DFT results

hexagonal AlB3N4 in P63mc was studied in r²SCAN+rVV10 (remark: doubtful: it includes the strain energy of another functional's geometry), where its heat of formation equals -1.3 eV per atom.

Within MACE-MPA-0 (machine-learned potential), monoclinic W3NbS3Se4Te in Cm (remark: doubtful: it includes the strain energy of another functional's geometry) is found to have a heat of formation of -0.6 eV per atom.

Within RPBE, cubic TaAlMg2O6 in Fm-3m (remark: doubtful: it includes the strain energy of another functional's geometry) is found to have a heat of formation of -2.3 eV per atom.

rhombohedral PbSiAs2 in R3m was studied in DFT (LDA) (remark: doubtful: it includes the strain energy of another functional's geometry), where its heat of formation equals 0.1 eV per atom.

triclinic AlGa10SbP12 in P1 was studied in PET-OMAD-S (machine-learned potential), where its heat of formation equals -0.3 eV per atom.

triclinic Sb8SeSTe10 in P-1 was studied in PBE+D3(BJ), where its heat of formation equals -0.1 eV per atom.

A free-standing 2D crystal of rhombohedral Bi2SeTe2 in R3m (1 layer) was studied in SevenNet-0 (machine-learned potential) (remark: doubtful: it includes the strain energy of another functional's geometry), where its heat of formation equals -0.3 eV per atom.

Within DFT-PBE, orthorhombic SnCs2Br3I3 in Fmm2 is found to have a heat of formation of -1.2 eV per atom.

Within TPSS, CaMg4Hf in P-6m2 (remark: doubtful: it includes the strain energy of another functional's geometry) is found to have a heat of formation of 0.1 eV per atom.

monoclinic Pd3Ti5Si8 in Pm was studied in WC (remark: doubtful: it includes the strain energy of another functional's geometry), where its heat of formation equals -0.6 eV per atom.

Within DFT-PBEsol, tetragonal copper indium telluride (CuInTe2) in I-42d is found to have a heat of formation of -0.2 eV per atom. As measured, CuInTe2 (I-42d) has a formation enthalpy of -107.1 kJ/mol.

hexagonal MoNbN2 in P-6m2 was studied in SevenNet-l3i5 (machine-learned potential), where its heat of formation equals -0.6 eV per atom.

Within DFT-PBEsol, tetragonal lithium nickel oxide (LiNiO2) in I41/amd (remark: doubtful: it includes the strain energy of another functional's geometry) is found to have a heat of formation of -1.4 eV per atom. When LiNiO2 (R-3m) is measured, the formation enthalpy is -593.2 kJ/mol (powder, 298 K, high-temperature oxide melt drop solution calorimetry).

trigonal Hf2CN in P-3m1 was studied in DFT (LDA), where its heat of formation equals -1.5 eV per atom.

trigonal Ni3Co3PdFe2 in P31m was studied in PET-OMat-S (machine-learned potential), where its heat of formation equals 0.0 eV per atom.

BaSrHgAs2 in P3m1 was studied in SevenNet-l3i5 (machine-learned potential), where its heat of formation equals -0.8 eV per atom.

orthorhombic Hf4ZnCa2SnO12 in Immm was studied in SevenNet-l3i5 (machine-learned potential), where its heat of formation equals -3.0 eV per atom.

tetragonal RhLaGe3 in I4mm was studied in DFT-r2SCAN, where its heat of formation equals -0.8 eV per atom.

trigonal Al2YGe2 in P-3m1 was studied in PET-OMat-S (machine-learned potential), where its heat of formation equals -0.4 eV per atom.

Within DFT (LDA), a sheet of alpha-GeSe in Pnma (1 layer) (remark: doubtful: it includes the strain energy of another functional's geometry) is found to have a heat of formation of -0.1 eV per atom.

Within DFT (LDA), monoclinic In3AlPAs3 in Pm (remark: doubtful: it includes the strain energy of another functional's geometry) is found to have a heat of formation of -0.3 eV per atom.

orthorhombic Zn3Hg2S4Se in Imm2 was studied in DFT-PBEsol, where its heat of formation equals -0.5 eV per atom.

monoclinic Mo2As3P in Cm was studied in PET-MAD-S 1.6 (machine-learned potential), where its heat of formation equals -0.4 eV per atom.

rhombohedral Al2CS in R-3m was studied in PET-MAD-S 1.6 (machine-learned potential), where its heat of formation equals -0.5 eV per atom.